First-principles data

At the PBE0 level, A15 Nb3Ge (space group Pm-3n) shows a formation energy of -0.40 eV/atom.
According to rVV10, tetragonal Cs5P5Se12 (space group P-4) has a formation energy of -0.60 eV/atom.
In the lab, In2Te3 (F-43m) shows a formation enthalpy of -47 kcal/mol, or -0.408 eV/atom (298 K). According to SCAN, orthorhombic indium sesquitelluride (In2Te3) (space group Imm2) has a formation energy of -0.36 eV/atom.
As measured, LiI (Fm-3m) has a formation enthalpy of -270.3 kJ/mol (cubic, 298 K). According to HSE06, corrected for spin-orbit coupling, LiI (space group Fm-3m) has a formation energy of -1.31 eV/atom.
At the SCAN level, spinel cadmium selenochromite (space group Fd-3m) shows a formation energy of -0.81 eV/atom.
In experiments on CuSe (P63/mmc), the formation enthalpy is -39.6 kJ/mol (at 298 K, by calorimetry). At the r²SCAN+D3 level, klockmannite cupric selenide (space group P63/mmc) shows a formation energy of -0.15 eV/atom.
According to SCAN, AuCu3-type LuPd3 has a formation energy of -0.93 eV/atom.
When CdSO4 (Pmn21) is measured, the formation enthalpy is -933.4 kJ/mol (single crystal, 298 K). At the PET-OMat (a learned potential that was trained on PBE), at its own relaxed structure and not DFT's level, alpha-anhydrous cadmium sulfate shows a formation energy of -1.35 eV/atom.
When MgS (Fm-3m) is measured, the formation enthalpy is -346 kJ/mol (298.15 K). At the r2SCAN level, MgS (space group F-43m) shows a formation energy of -1.65 eV/atom.
According to r²SCANh, Heusler Pd2ZrAl has a formation energy of -0.89 eV/atom.
In experiments on TiBr2 (P-3m1), the formation enthalpy is -96.9 kcal/mol (298 K). According to PBEsol, trigonal titanium(II) bromide (TiBr2) (space group P-3m1) (remark: it relaxed far from the starting structure) has a formation energy of -1.09 eV/atom.
At the PBE0 level, tetragonal lithium yttrium tetrafluoride shows a formation energy of -3.95 eV/atom.
According to HSEsol, triclinic La4Cu6MnS10 (space group P-1) has a formation energy of -1.47 eV/atom.
According to PBE, hexagonal RbSc(SeO3)2 (space group P63mc) has a formation energy of -1.75 eV/atom.
At the PBE0 level, orthorhombic calcium silicon nitride (CaSiN2) (space group Pbca) shows a formation energy of -1.30 eV/atom.
According to r²SCAN+D4, cubic ytterbium(II) telluride (YbTe) (space group Fm-3m) has a formation energy of -1.84 eV/atom.
According to BLYP, monoclinic NaSbS2 (space group C2/c) has a formation energy of -0.72 eV/atom.
According to BEEF-vdW, L12 LuPt3 (space group Pm-3m) has a formation energy of -1.02 eV/atom.
When YbSe (Fm-3m) is measured, the formation enthalpy is -443.9 kJ/mol (298 K). According to AM05, rock-salt YbSe (space group Fm-3m) has a formation energy of -1.95 eV/atom.
According to r²SCAN+D3, monoclinic cobalt thiophosphate (CoPS3) (space group C2/m) (remark: D3 may have made this false) has a formation energy of -0.38 eV/atom.
When MgH2 (P42/mnm) is measured, the formation enthalpy is -76.1 kJ/mol. At the revPBE+D3 level, tetragonal magnesium dihydride shows a formation energy of -0.20 eV/atom.
As measured, As2Te3 (C2/m) has a formation enthalpy of -37.7 kJ/mol (monoclinic, 298.15 K). At the revTPSS level, α-diarsenic tritelluride (space group C2/m) shows a formation energy of -0.02 eV/atom.
According to rVV10, Ti2InC (space group P63/mmc) has a formation energy of -0.62 eV/atom.
As measured, CuGaSe2 (I-42d) has a formation enthalpy of -316.6 kJ/mol. According to HSE06, chalcopyrite CGSe has a formation energy of -0.64 eV/atom.
According to BLYP, orthorhombic Cs2Sb (space group Pnma) has a formation energy of -0.44 eV/atom.
Experiment gives PbWO4 (I41/a) a formation enthalpy of -1122 kJ/mol (298 K). At the r²SCAN+D4 level, scheelite-type PbWO4 (space group I41/a) shows a formation energy of -2.12 eV/atom.
When Bi2Te3 (R-3m) is measured, the formation enthalpy is -77.4 kJ/mol (298 K). At the LDA level, alpha-dibismuth tritelluride shows a formation energy of -0.21 eV/atom.
At the vdW-DF3-opt2 level, Cd4P2I3 (space group Pbca) shows a formation energy of -0.33 eV/atom.
Measurements on InI (Cmcm) find a formation enthalpy of -115.9 kJ/mol (orthorhombic, 298 K). At the optB88-vdW level, InI (space group Cmcm) shows a formation energy of -0.54 eV/atom.
At the r2SCAN level, monoclinic Hg3Se2Br2 (space group C2/m) shows a formation energy of -0.45 eV/atom.
According to BLYP, trigonal SrCd2Sb2 (space group P-3m1) has a formation energy of -0.55 eV/atom.
In experiments on K2S (Fm-3m), the formation enthalpy is -376.6 kJ/mol (cubic, 298 K). According to vdW-DF-cx, antifluorite dipotassium monosulfide has a formation energy of -1.13 eV/atom.